Computed values

## LiGaSe2 in I-42d
SevenNet-l3i5+D3(BJ) (machine-learned potential) results
mean atomic volume: 23 A^3/atom
lab value: LiGaSe2 (Pna21): volume = 22.98 Å³/atom (diffraction)

## tetragonal LaTeF in #129
PET-OMAD-S (machine-learned potential) results
mean atomic volume: 23 A^3/atom

## trigonal ordered Cd0.375Hg0.25Zn0.375S in #156, (0001)-plane biaxial strain: -3%
Stillinger-Weber (force field) results
mean atomic volume: 22 A^3/atom

## monoclinic HgAl2PbBr4 in #12
HISS+SOC results
mean atomic volume: 34 A^3/atom

## cubic IrRh7 in #225
HSE06 results
mean atomic volume: 14 A^3/atom

## CdGa4Bi4Se in R3m
LDA results
mean atomic volume: 30 A^3/atom

## CsAuF6 in R-3m, +1% biaxial strain in the (0001) plane
r2SCAN results
mean atomic volume: 19 A^3/atom

## Be2HgZn3Te6 in P3m1
HSE06 results
mean atomic volume: 28 A^3/atom